{"formula": "CaRh2Sn", "sg": "Fm-3m", "case": "(331) surface", "xc": "r2SCAN", "WF [eV]": 3.29}
{"formula": "Hf4InN", "sg": "P2/m", "xc": "r2SCAN", "ρ_calc [g/cc]": 12.45, "energy relative to the most stable decomposition products [meV per atom]": 70, "cohesion energy [eV atom⁻¹]": 6.18, "density of states at the Fermi energy [per eV per atom]": 0.42}
{"formula": "CNSF5", "sg": "Pnma", "case": "(011) surface", "xc": "r²SCAN+rVV10", "surface energy σ [J m⁻²]": 0.09}
{"formula": "Pr3Si2O7Cl3", "sg": "P21", "case": "H interstitial defect", "xc": "the study of a defect (r²SCAN+rVV10, against HSE06's band edges)", "defect formation energy at mid-gap under the most favorable growth conditions [eV]": 1.12}
{"formula": "Tb3Au2In3", "sg": "P-62m", "xc": "r2SCAN", "ρ_calc [g/cc]": 10.38, "energy relative to the most stable decomposition products [meV per atom]": 15, "density of states at the Fermi energy [per eV per atom]": 0.46}
{"formula": "PF5", "sg": "P63/mmc", "xc": "QSGW", "computed band gap E_g [eV]": 15.65}
{"formula": "TaMo2", "sg": "I4/mmm", "case": "(116) surface plane", "xc": "r²SCAN+rVV10", "surface energy σ [J m⁻²]": 3.62}
{"formula": "CuSn3Ge8Te12", "sg": "Cm", "xc": "r²SCAN+rVV10", "bulk modulus B [GPa]": 33}
{"formula": "CaRuO4", "sg": "I41/a", "xc": "r2SCAN", "E_f [eV atom⁻¹]": -1.81}
{"formula": "Fe2Pt3Al", "sg": "C2/m", "case": "elements: metals", "xc": "r2SCAN", "E_form of the lowest-energy stoichiometric antisite pair [eV]": 0.09}
{"formula": "LiMnI4", "sg": "P21/c", "xc": "r²SCAN+rVV10", "cell volume per atom [Å^3/atom]": 32.3}
{"formula": "Gd2Ru2O7", "sg": "Fd-3m", "xc": "r2SCAN", "cell volume per atom [Å^3/atom]": 12.2}
{"formula": "La2ZnO4", "sg": "Cmce", "xc": "r2SCAN", "magnetic moment per atom [μ_B/atom]": 0.00}
{"formula": "Ta4AlC3 MAX phase", "xc": "r2SCAN", "shear modulus μ [GPa]": 159, "Young's modulus [GPa]": 393, "measured": "shear modulus 132 GPa, Young's modulus 324 GPa"}
{"formula": "ZnNiGeO4", "sg": "P4122", "case": "(001) surface plane", "xc": "r²SCAN+U", "surface energy σ [J m⁻²]": 1.28}
{"formula": "BaRhZn3", "sg": "Imma", "case": "(110) surface plane", "xc": "r²SCAN+rVV10", "surface energy σ [J m⁻²]": 1.12}